Calculated properties

| compound | symmetry | system | method | remark | result | measured |
|---|---|---|---|---|---|---|
| BaAuP (barium gold phosphide) | No. 194 | - | TM | - | near-Fermi-level density of states (DOS, window half-width ≈ 0.4 eV) 0.183 states/eV per atom | - |
| Cu₃Sn intermetallic | No. 194 | Au atom occupying a Sn lattice site (AuSn), 25% Au | DFT-LDA | - | near-Fermi-level density of states (DOS, window half-width ≈ 0.4 eV) 0.291 states/eV per atom | - |
| Hf₂Ta₃ intermetallic | No. 12 | (001) slab, 14.5 Å film | HSE06 hybrid DFT | doubtful: it includes the strain energy of another functional's geometry | surface energy γ 2.2 J/m^2 | - |
| NiZnAs | P4/nmm | neutral Zn-on-Ni antisite, 24-atom cell | DFT-LDA | - | near-Fermi-level density of states (DOS, window half-width ≈ 0.4 eV) 0.380 states/eV per atom | - |
| NaBaSrO₆I | No. 216 | - | DFT-LDA | doubtful: the cell and its end members may not have kept one structure | formation energy referenced to the Fm-3m phases of NaBa₂O₆I and NaSr₂O₆I 5.973 meV per atom | - |
| Ni₉Si₂Sb | No. 123 | neutral Sb-on-Ni antisite defect (SbNi) (site 4 of 4), 48-atom cell | DFT (PBEsol) | - | near-Fermi-level density of states (DOS, window half-width ≈ 0.4 eV) 0.634 states/eV per atom | - |
| AgSnMnTe₃ (silver tin manganese telluride) | No. 11 | (100) slab, 15.1 Å film | DFT (PBEsol) | - | near-Fermi-level density of states (DOS, window half-width ≈ 0.2 eV) 0.317 states/eV per atom; spin polarization around the Fermi energy 88.48 %; largest local spin magnetic moment μ_spin 3.886 μB | - |
| Mg₁₄YSn intermetallic | No. 187 | neutral Mg monovacancy (VMg) (next to 10 Mg and 2 Sn), 32-atom cell, from the pure elements | DFT (PBEsol) | doubtful | formation energy 0.8 eV | - |
| Mg₅MnPt₆ intermetallic | No. 71 | - | DFT (PBEsol) | - | bulk elastic modulus 145 GPa | - |
| BiSeI | No. 11 | - | PBEsol+D3(BJ) | doubtful: it includes the strain energy of another functional's geometry | E_f -0.6 eV per atom | BiSeI (Pnma): formation enthalpy = -102.4 kJ/mol (powder, 298 K, EMF with an ionic-liquid electrolyte) |
| anti-CdI2-type CTa₂ | - | - | r2SCAN meta-GGA | - | mean atomic volume 14 Å^3/atom | volume = 13.77 Å³/atom (293 K, diffraction) |
| Ti₂SnN (titanium tin nitride) | - | (11-20)-oriented slab, about 8 Å thick (on the ordered crystal's own axes), with Ge for the outermost Sn | vdW-DF-cx | - | electron work function 3.3 eV | - |
| MgZr₆Bi₂ intermetallic | No. 157 | neutral Bi monovacancy (VBi), 27-atom cell, from the pure elements | PET-OMAD-S (machine-learned potential) | - | formation energy 3.1 eV | - |
| SrNiGe₂ (strontium nickel germanide) | No. 63 | (001) slab, 8.3 Å film | N12 | doubtful: it includes the strain energy of another functional's geometry | surface energy γ 1.0 J/m^2 | - |
| Sr₆TiMnSn₂O₁₄ | No. 38 | - | HSE06 hybrid DFT | - | magnetization M 0.1 μ_B/atom | - |
| CdPd8Te6 | P1 | far pair | r2SCAN meta-GGA | - | closest separation of the Cd atom pair 4.827 Å | - |
| Heusler TiCu₂Al | - | Pd atom occupying a Cu lattice site (PdCu), 1 in 16 | DFT-LDA | - | near-Fermi-level density of states (DOS, window half-width ≈ 0.4 eV) 0.447 states/eV per atom | - |
| NiAgF₂ (nickel silver fluoride) | No. 166 | (11-20) slab, 5.8 Å film | HSE06 hybrid DFT | doubtful | theoretical bandgap 0.4 eV | - |
| Fe₂Co₂Ge (iron cobalt germanide) | - | (0001)-oriented slab, about 12 Å thick (on the ordered crystal's own axes), with Ru for the outermost Fe | DFT (PBEsol) | - | magnetization M 1.4 μ_B/atom | - |
| LuSeO₃Cl | No. 62 | - | HISS | - | theoretical bandgap 6.9 eV | - |
| chalcopyrite AgGaS₂ | - | Mn atom occupying an Ag lattice site (MnAg), 1 in 8 | r2SCAN meta-GGA | - | lattice constant a 5.716 Å; c-axis lattice parameter 10.54 Å; mean dopant-site bond length (CN = 4) 2.440 Å; per-atom volume change ΔV/V_0 0.135 % | - |
| RuSi₄P₄ | No. 1 | - | r2SCAN meta-GGA | - | lattice constant a 4.952 Å; unit-cell edge length b 5.652 Å; c-axis lattice parameter 6.180 Å | - |
| Nb₃WMo₂ intermetallic | - | (010)-oriented slab, about 8 Å thick ({100} on the underlying tetragonal axes), with Ta for the outermost Mo | DFT (PBEsol) | - | mean nearest-neighbor separation 2.632 Å; thickness d from the bottommost to the topmost atom 6.422 Å; nearest-neighbour separation between a substitutional atom and the host film 2.612 Å | - |
| Ba3LaSr4Zn2 | Amm2 | - | vdW-DF-cx | doubtful: it includes the strain energy of another functional's geometry | formation energy referenced to the I4/mmm phases of Ba₂Sr₂Zn and La₂Sr₂Zn -40.32 meV per atom | - |
| Cs₅Hg₁₉ intermetallic | No. 87 | Al atom occupying a Hg lattice site (AlHg) (4-fold site), 1 in 19 | DFT (PBEsol) | - | substitution energy 0.8 eV | - |
| Ru₂CoNi intermetallic | No. 187 | (11-20) slab, 7.8 Å film | OFR2 | - | magnetization M 0.5 μ_B/atom | - |
| Zr₄InN₃ (zirconium indium nitride) | No. 194 | neutral interstitial In (Inᵢ), 48-atom cell | BEEF-vdW | - | near-Fermi-level density of states (DOS, window half-width ≈ 0.4 eV) 0.336 states/eV per atom | - |
| SrY4In5 | P4/mmm | (110) surface, 10.6 Å film | r²SCAN+SOC | doubtful: it includes the strain energy of another functional's geometry | surface energy γ 0.8 J/m^2 | - |
| Zn₃SSeTe | No. 6 | Bi atom occupying a Te lattice site (BiTe) (site 1 of 2), 1 in 4 | r²SCAN+D3(BJ) | doubtful | substitution energy 2.1 eV | - |
| Mo₁₂SnPb₃ intermetallic | No. 202 | - | PET-OMat-S (machine-learned potential) | - | E_f 0.4 eV per atom | - |
| SrCuO2 | Cmcm | (100) surface, 7.2 Å film | HSE06 hybrid DFT | - | electron work function 2.1 eV | - |
| InAl₂P₃ (indium aluminum phosphide) | No. 9 | (010) slab, 5.9 Å film | HSE06 hybrid DFT | - | surface energy γ 0.9 J/m^2 | - |